DFT results

In4Te2SeS (P3m1) (+4.5% biaxial strain in the (0001) plane) was studied in PBE+D3(BJ), where its strain perpendicular to the (0001) plane equals -3.716 %.

lithium indate (P4/mmm) was studied in DFT-PBE (remark: doubtful), where its electronic density of states near the Fermi level (within about 0.2 eV) equals 0.066 states/eV per atom.

Within DFT-PBE, Mn2SrBaO6 (P-6m2) (remark: not the ground state) is found to have a magnetic moment of 0.60 μB/atom.

wurtzite gallium mononitride (+2% (0001) biaxial strain) was studied in DFT-PBEsol, where its static relative permittivity equals 11.0. Experimentally, unstrained GaN (P63mc) has a static permittivity of 9 (300 K).

Within DFT-PBEsol, an isolated sheet of Cd2ClBr3 is found to have an ionization potential of 7.22 eV.

AgAuNi2 (P2/m) was studied in MACE-MPA-0 (machine-learned potential), where its heat of formation equals 0.22 eV atom⁻¹.

LaCuOS (P4/nmm) (-1% biaxial strain in the (001) plane) was studied in DFT-HSE06, where its calculated direct band gap equals 2.911 eV. In experiments on unstrained LaCuOS (P4/nmm), the band gap is 3.1 eV.

Within DFT-PBE, B2AlP2Sb (P3m1) is found to have a volume per atom of 17.0 A^3/atom.

Within DFT-PBE, trinickel nitride (P6_322) (+1% (0001) biaxial strain) is found to have a volume per atom of 10.0 A^3/atom.

GeHf5N8 (Pm) was studied in SevenNet-0 (machine-learned potential), where its isotropic shear modulus μ (Hill approximation) equals 43.06 GPa, its isotropic Young's modulus in the Voigt–Reuss–Hill (VRH) scheme equals 115.4 GPa, its Poisson's ratio (Voigt–Reuss–Hill average) equals 0.340, its longitudinal sound velocity vl (polycrystalline) equals 4.614 km s⁻¹, its polycrystalline shear wave velocity equals 2.272 km s⁻¹ and its elastic-constant Debye temperature TD equals 305.8 K.

Within DFT-PBEsol, CrTaO4 (Cmmm) (on the lattice of CrVO4) is found to have an average nearest-neighbor distance ⟨dNN⟩ of 1.874 angstrom and an average Ta-site bond length (6 nearest neighbors) of 1.936 angstrom.

Within DFT-PBE, Nb4Hf3 (Fmm2) is found to have an electronic density of states near the Fermi level (within about 0.2 eV) of 1.532 states/eV per atom.

Within DFT-PBEsol, rhombohedral yttrium oxide fluoride (R-3m) is found to have a volume per atom of 12.8 A^3/atom. In the lab, YOF (R-3m) shows a volume of 13.10 Å³/atom (diffraction).

Within DFT-r2SCAN, SnGeS4 (P-3m1) is found to have a calculated direct band gap of 1.301 eV.

Within DFT (LDA), MoCrN2 (Cc) (remark: doubtful) is found to have a heat of formation of -0.88 eV atom⁻¹.

magnesium metastannate (R32) was studied in HSE06@PBE, where its calculated band gap equals 3.95 eV. In experiments on MgSnO3 (phase not stated), the optical gap is 3.38 eV (film, direct allowed, spray-deposited from 1:1 Mg:Sn solution, annealed at 500 C, Tauc plot).

Within DFT-PBEsol, PbGeCSi (R3m) (under 4 GPa) is found to have an electronic density of states near the Fermi level (within about 0.2 eV) of 0.348 states/eV per atom and a Fermi-surface average of vF of 9.708 10⁵ m/s.

3C-aluminium nitride (+1% (111) biaxial strain) was studied in PW91, where its lowest zone-centre optic mode frequency (negative when imaginary) equals 619.4 cm-1, its direction-averaged optical dielectric constant equals 4.619, its static refractive index n(0) averaged over directions equals 2.149 and its birefringence Δn (ne − no) equals -0.011. In experiments on unstrained AlN (P63mc), the refractive index is 2.11 (at 1550 nm, 300 K). In experiments on unstrained AlN (zinc blende, F-43m), the electronic permittivity is 4.2.

VNb2Ti2N5 (I4mm) (+1% (100) biaxial strain) was studied in BLYP (remark: doubtful), where its E(ε) − E(0) equals 2.531 meV per atom.

AlGaIn2S6 (Cm) was studied in DFT-PBEsol, where its mh* (harmonic average over directions) equals 0.933 m₀.

Al2InBN4 (P3m1) was studied in rev-vdW-DF2, where its electronic density of states near the Fermi level (within about 0.2 eV) equals 0.141 states/eV per atom.

Ge4SnSiN8 (R3m) (+1% (0001) biaxial strain) was studied in PW91, where its mh* (harmonic average over directions) equals 0.750 m₀.

RuAl (Pm-3m) (same cell size and shape as HfRu) was studied in revPBE, where its calculated band gap equals 0.00 eV.

Cd2SeS (Pmn2_1) (+1.5% biaxial strain in (001), no Poisson relaxation) was studied in DFT-PBE, where its CBM effective mass equals 0.08 m₀.